Compound  Symmetry  System  Functional  Remark  Result  observed
SrSnP$_2$O$_8$  No. 12  -  SevenNet-l3i5 (machine-learned potential)  -  bulk modulus B 65 GPa  -
Ta$_2$Co  No. 140  (110) in-plane biaxial strain of -1%  r2SCAN+SOC  doubtful: the average over energy may be far from the value at the Fermi level itself, and can even change the other way  mean density of states in a window of roughly ±0.2 eV centred on E$_F$ 0.811 states/eV per atom  -
LaNbO$_4$  No. 36  -  r2SCAN+D3(BJ)  -  mean high-frequency relative permittivity 5.006; directionally averaged long-wavelength refractive index 2.237  LaNbO4 (C2/c): refractive index = 2.087 (at 589 nm, least principal value)
Rh$_6$SnSb  No. 225  -  HSE06  -  mean density of states in a window of roughly ±0.2 eV centred on E$_F$ 0.507 states/eV per atom  -
InAl$_2$N$_3$  No. 164  under an applied pressure of 12 GPa  RS-DDH  -  calculated E$_{gap}$ 4.3 eV  -
Sc2HfZn  P4/mmm  -  PBEsol  -  ΔH$_f$ -0.2 eV atom⁻¹  -
Cu$_2$ZnSnS$_4$  No. 82  (001) in-plane biaxial strain of -1.2%  PBEsol  -  min. optical phonon freq. at Γ (imag. as negative) 77.15 cm⁻¹; lattice thermal conductivity at 300 K, averaged over x, y and z 13.17 W/m·K; κ$_L$ (⊥ c, 300 K) 13.01 W/m·K; κ$_L$ along the c axis at 300 K 13.48 W/m·K; average lattice thermal conductivity of the isotopically pure crystal at 300 K 13.46 W/m·K  unstrained Cu2ZnSnS4 (I-4): thermal conductivity = 4.72 W/(m K) (300 K), thermal conductivity = 5.1 W/(m K) (single crystal, 295 K, 3-omega method)
TaVIr$_2$O$_8$  No. 71  -  HISS  -  magnetic moment 0.0 μB/atom  -